Simulation summary

ZrVCN (P4/mmm), at the lattice parameters of ZrNbCN
functional: DFT (r2SCAN)
remark: doubtful
modulus of rigidity (Hill average): 139.5 GPa
Young's modulus (Voigt–Reuss–Hill average): 330.4 GPa
elastic stiffness constant C11: 408.4 GPa
elastic stiffness constant C12: 62.91 GPa
elastic stiffness constant C13: 62.95 GPa
elastic stiffness constant C33: 376.4 GPa

Zr2CSe MAX phase
functional: SevenNet-0 (machine-learned potential)
modulus of rigidity (Hill average): 69.11 GPa
Young's modulus (Voigt–Reuss–Hill average): 176.9 GPa
elastic stiffness constant C11: 210.1 GPa
elastic stiffness constant C12: 73.72 GPa
elastic stiffness constant C13: 94.86 GPa
elastic stiffness constant C33: 273.4 GPa

NbTi3Si2Ge2 (Pmmm)
functional: PET-OMat-S (machine-learned potential)
modulus of rigidity (Hill average): 41.11 GPa
Young's modulus (Voigt–Reuss–Hill average): 111.3 GPa
Poisson's ratio (Hill): 0.354
longitudinal acoustic velocity (polycrystalline average): 5.624 km s⁻¹
shear sound speed (polycrystalline): 2.674 km s⁻¹
Debye temperature derived from elastic moduli: 356.8 K

SiC (F-43m), on the lattice of GeC
functional: DFT (LDA)
modulus of rigidity (Hill average): 168.8 GPa
Young's modulus (Voigt–Reuss–Hill average): 357.6 GPa
elastic stiffness constant C11: 308.6 GPa
elastic stiffness constant C12: 48.36 GPa
elastic stiffness constant C44: 201.0 GPa
experiment: unstrained SiC (F-43m): Young's modulus = 450 GPa (polycrystal, CVD, average of commercial grades), C12 = 132 GPa (give or take 10); unstrained SiC (cubic, F-43m): C11 = 390 GPa, C44 = 256 GPa; unstrained SiC (β, F-43m): shear modulus = 168 GPa (single crystal, unrelaxed, resolved on {111}<110> slip system, from measured elastic constants)

YPbPTe (P4/mmm)
functional: DFT-PBE
modulus of rigidity (Hill average): 34.36 GPa
Young's modulus (Voigt–Reuss–Hill average): 86.29 GPa
elastic stiffness constant C11: 112.1 GPa
elastic stiffness constant C12: 56.28 GPa
elastic stiffness constant C13: 13.81 GPa
elastic stiffness constant C33: 138.2 GPa

Ru4SnSi3 (R3)
functional: MACE-MPA-0 (machine-learned potential)
modulus of rigidity (Hill average): 92.12 GPa
Young's modulus (Voigt–Reuss–Hill average): 232.7 GPa
elastic stiffness constant C11: 321.5 GPa
elastic stiffness constant C12: 118.3 GPa
elastic stiffness constant C13: 84.89 GPa
elastic stiffness constant C33: 264.9 GPa

ZB gallium(III) arsenide
functional: DFT-PBEsol
modulus of rigidity (Hill average): 42.47 GPa
Young's modulus (Voigt–Reuss–Hill average): 105.0 GPa
elastic stiffness constant C11: 105.5 GPa
elastic stiffness constant C12: 46.89 GPa
elastic stiffness constant C44: 54.47 GPa
experiment: shear modulus = 46.6 GPa, Young's modulus = 116 GPa, C11 = 118.8 GPa (zinc blende), C12 = 53.2 GPa (zincblende, single crystal, pure), C44 = 59.8 GPa (300 K)

TiTaVSi6 (P2)
functional: PET-MAD-S 1.6 (machine-learned potential)
modulus of rigidity (Hill average): 134.5 GPa
Young's modulus (Voigt–Reuss–Hill average): 314.2 GPa
Poisson's ratio (Hill): 0.168
longitudinal acoustic velocity (polycrystalline average): 7.420 km s⁻¹
shear sound speed (polycrystalline): 4.687 km s⁻¹
Debye temperature derived from elastic moduli: 644.7 K

ScInN2 (R-3m)
functional: WC
modulus of rigidity (Hill average): 108.7 GPa
Young's modulus (Voigt–Reuss–Hill average): 273.7 GPa
elastic stiffness constant C11: 375.8 GPa
elastic stiffness constant C12: 106.8 GPa
elastic stiffness constant C13: 96.90 GPa

Sn3As4 (P6_3/m)
functional: PET-MAD-S 1.6 (machine-learned potential)
modulus of rigidity (Hill average): 12.95 GPa
Young's modulus (Voigt–Reuss–Hill average): 34.62 GPa
elastic stiffness constant C11: 50.97 GPa
elastic stiffness constant C12: 29.27 GPa
elastic stiffness constant C13: 24.38 GPa
elastic stiffness constant C33: 61.67 GPa

GeSiO4 (F-43m)
functional: PET-OMat-S (machine-learned potential)
modulus of rigidity (Hill average): 40.99 GPa
Young's modulus (Voigt–Reuss–Hill average): 111.0 GPa
elastic stiffness constant C11: 155.8 GPa
elastic stiffness constant C12: 112.5 GPa
elastic stiffness constant C44: 62.75 GPa
Poisson's ratio (Hill): 0.354

PtPdCo2Ge4 (Pm)
functional: PET-OMat-S (machine-learned potential)
modulus of rigidity (Hill average): 54.11 GPa
Young's modulus (Voigt–Reuss–Hill average): 143.8 GPa
Poisson's ratio (Hill): 0.329
longitudinal acoustic velocity (polycrystalline average): 4.660 km s⁻¹
shear sound speed (polycrystalline): 2.352 km s⁻¹
Debye temperature derived from elastic moduli: 317.9 K